Compound	Space group	Case	Functional	Average volume per atom [Å³/atom]	experimental value
BaSrO20	P422	+2% uniaxial strain along [110]	PBE+D3(BJ)	14	-
Ga3AlP4	R3m	-	GFN1-xTB (tight binding)	22	-
SrCaSbI	Pmmm	-	PET-OMAD-S (machine-learned potential)	35	-
GaSc5N6	P-6m2	-	PET-OMat-S (machine-learned potential)	13	-
aluminum antimonide	P4/mmm	-	r²SCAN	26	AlSb (F-43m): volume = 28.86 Å³/atom (diffraction)
MnFe2	C2/m	-2.25% axial strain in the [100] direction	MACE-MPA-0 (machine-learned potential)	11	-
Sr2PdHgO4	P4/mmm	-	DFT-LDA	17	-
NbPtS4	P2/m	P = 1 GPa	r²SCAN+rVV10	19	-
W2RhCo5	Amm2	+1% biaxial strain parallel to (100)	GGA-PBEsol	12	-
MgCd3Zn3Se7	R3m	+3% biaxial strain parallel to (0001)	PET-OMat-S (machine-learned potential)	28	-
BST50	Fm-3m	-0.5% axial strain in the [110] direction	rigid-ion Morse (force field)	12	-
bct Sn	I4/mmm	-	PET-OMAD-S (machine-learned potential)	26	volume = 29.51 Å³/atom (diffraction)